Simulation summary

Compound, Symmetry, System, Method, Remark, Result, observed
ScRuC2, P4/nmm, on the lattice of ScFeC2, DFT-PBEsol, -, electronic density of states near the Fermi level (within about 0.2 eV) 0.468 states/eV per atom; polycrystalline shear modulus in the Voigt-Reuss-Hill approximation 97.44 GPa; isotropic Young's modulus in the Voigt–Reuss–Hill (VRH) scheme 268.9 GPa; C11 497.6 GPa; C12 386.4 GPa; C13 241.2 GPa, -
magnesium copper zinc selenide (MgCuZn2Se4), "I-42m, #121", +1% uniaxial strain parallel to [100], AM05, -, calculated bandgap energy 0.0 eV, -
BaAu2SiS3Se, "P1, #1", "P1 ordering, 40% unlike pairs", DFT-PBEsol, -, volume 24 Å^3/atom, -
intermetallic La3Ni4Ga2, "C2/m, #12", "biaxial ε∥ = +0.8%, (100) plane", MACE-MPA-0 (machine-learned potential), -, E_strained − E_unstrained 0.761 meV/atom; direction-averaged in-plane stress σip (positive for tension) 0.774 GPa, -
TiSe2, C2/m, -, GFN1-xTB (tight binding), -, volume 24 Å^3/atom, TiSe2 (P-3m1): volume 21.80 Å³/atom (diffraction)
intermetallic CoIrPt4Al8, "C2/m, #12", "biaxial ε∥ = -0.8%, (010) plane", optPBE-vdW, -, electronic density of states near the Fermi level (within about 0.4 eV) 0.199 states/eV per atom, -
Na2La2NCl5, "I4/mmm, #139", -, PBE0, -, "calculated direct gap Eg,dir 1.243 eV", -
MnC18N5H16O4, "P-1, #2", +3% uniaxial strain parallel to [001], rVV10, without LO-TO splitting, top zone-centre optical mode 3118 cm⁻¹, -
strontium gold sulfide (SrAuS2), "C2/m, #12", -, MACE-MPA-0 (machine-learned potential), -, volume 25 Å^3/atom, -
cadmium selenide (CdSe), "P6_3/mmc, #194", -, optB88-vdW, -, volume 24 Å^3/atom, CdSe (P63mc): volume 28.05 Å³/atom (diffraction)
FeTlAl, I4mm, -, PET-OMat-S (machine-learned potential), -, polycrystalline shear modulus in the Voigt-Reuss-Hill approximation 22.14 GPa; isotropic Young's modulus in the Voigt–Reuss–Hill (VRH) scheme 59.67 GPa; C11 93.04 GPa; C12 62.41 GPa; C13 48.78 GPa; C33 84.80 GPa, -
NiAu6, R-3m, -, EAM (force field), -, min. optical phonon freq. at Γ (imag. as negative) 44.27 cm⁻¹, -